{"compound": "Cs2CO3", "space_group": "P21/c, monoclinic", "method": "r²SCAN+rVV10", "remark": "it relaxed far from the starting structure", "mean atomic volume [A^3/atom]": 20.3, "lab value": "volume = 21.21 Å³/atom (diffraction)"}
{"compound": "tetragonal VEuO4", "space_group": "I41/amd, tetragonal", "method": "revPBE+D3", "magnetization M [Bohr magnetons per atom]": 1.00}
{"compound": "ICl", "space_group": "P21/c, monoclinic", "method": "PBE0", "remark": "it relaxed far from the starting structure", "mean atomic volume [A^3/atom]": 45.6, "lab value": "volume = 35.72 Å³/atom (diffraction)"}
{"compound": "Cs2CuNbSe4", "space_group": "Fddd", "method": "vdW-DF-cx", "mean atomic volume [A^3/atom]": 32.5, "lab value": "volume = 33.39 Å³/atom (293 K, diffraction)"}